Simulation summary

According to PET-OMat-S (machine-learned potential), RhCo7 [Fm-3m] (remark: without LO-TO splitting) has an ω_max(Γ) of 265 cm-1.

According to GGA-PBEsol, RuCu [I41/amd, tetragonal] (remark: without LO-TO splitting) has an ω_max(Γ) of 256 cm-1.

According to PET-OMat-S (machine-learned potential), Cu3InSnSe2 [R-3m] (remark: without LO-TO splitting) has an ω_max(Γ) of 259 cm-1.

At the r2SCAN meta-GGA level, AcSCl [F-43m, cubic] (+1% (111) biaxial strain) (remark: without LO-TO splitting) shows an ω_max(Γ) of 220 cm-1.

At the r²SCAN+D3(BJ) level, K3Ag3Bi2 [R-3m, rhombohedral] (remark: without LO-TO splitting) shows an ω_max(Γ) of 179 cm-1.

At the GGA-PBEsol level, KNa2PO3S [Cm, monoclinic] (-0.5% (001) biaxial strain) (remark: without LO-TO splitting) shows an ω_max(Γ) of 1029 cm-1.

At the r2SCAN meta-GGA level, Ba2OsBiO6 [R-3, rhombohedral] (6 GPa) (remark: not the ground state; without LO-TO splitting) shows an ω_max(Γ) of 769 cm-1.

According to r2SCAN meta-GGA, MgZn4Se4Te [Imm2] (remark: without LO-TO splitting) has an ω_max(Γ) of 328 cm-1.

At the GGA-PBEsol level, RbCdYF6 [P312, trigonal] (at the lattice parameters of RbCdBiF6) (remark: without LO-TO splitting) shows an ω_max(Γ) of 436 cm-1.

According to PET-OMat-S (machine-learned potential), Pr2CuNi3B4 [C222, orthorhombic] (remark: without LO-TO splitting) has an ω_max(Γ) of 557 cm-1.

At the r2SCAN meta-GGA level, VCo3Se4 [P-43m, cubic] (remark: without LO-TO splitting) shows an ω_max(Γ) of 358 cm-1.

According to r2SCAN meta-GGA, Mg2ZrO4 [Pbam, orthorhombic] (remark: without LO-TO splitting) has an ω_max(Γ) of 725 cm-1.

According to r2SCAN meta-GGA, Al2In2PAsSb2 [Fmm2, orthorhombic] (remark: without LO-TO splitting) has an ω_max(Γ) of 361 cm-1.

At the GGA-PBEsol level, Hf2SnTe3H6 [Cm] (remark: without LO-TO splitting) shows an ω_max(Γ) of 1212 cm-1.

According to SevenNet-0 (machine-learned potential), La5TiIn2N2 [I4/mmm, tetragonal] (remark: without LO-TO splitting) has an ω_max(Γ) of 385 cm-1.

At the GGA-PBEsol level, Sn4SiGe5 [R3m, rhombohedral] (2 GPa) (remark: without LO-TO splitting) shows an ω_max(Γ) of 368 cm-1.

Experiment gives PdS2 (Pbca) a highest zone-centre phonon of 482 cm⁻¹ (film, 10 nm, polarized Raman). According to rVV10, 1T-palladium disulfide (remark: without LO-TO splitting) has an ω_max(Γ) of 302 cm-1.

According to MACE-MPA-0 (machine-learned potential), CdBiO2I [I4mm, tetragonal] (remark: without LO-TO splitting) has an ω_max(Γ) of 440 cm-1.

At the SOGGA11 level, KAlSiO4 [I-4, tetragonal] (remark: without LO-TO splitting) shows an ω_max(Γ) of 1021 cm-1.

According to SevenNet-l3i5 (machine-learned potential), Ca2LaBiO6 [R-3, rhombohedral] (remark: without LO-TO splitting) has an ω_max(Γ) of 579 cm-1.

At the GGA-PBEsol level, Ti2ZnN [P63/mmc, hexagonal] (+1% (0001) biaxial strain) (remark: without LO-TO splitting) shows an ω_max(Γ) of 619 cm-1.

As measured, unstrained GaAs (F-43m) has a highest zone-centre phonon of 269.1 cm⁻¹ (polycrystal, 295 K, micro-Raman). According to GFN1-xTB (tight binding), GaAs [P42/mnm] (+3.6% biaxial strain in the (001) plane, other dimensions held) (remark: without LO-TO splitting) has an ω_max(Γ) of 204 cm-1.

At the GGA-PBEsol level, MgRhZn [Pm, monoclinic] (remark: without LO-TO splitting) shows an ω_max(Γ) of 321 cm-1.

According to MACE-MPA-0 (machine-learned potential), V2MoCu [P4/nmm, tetragonal] (remark: without LO-TO splitting) has an ω_max(Γ) of 264 cm-1.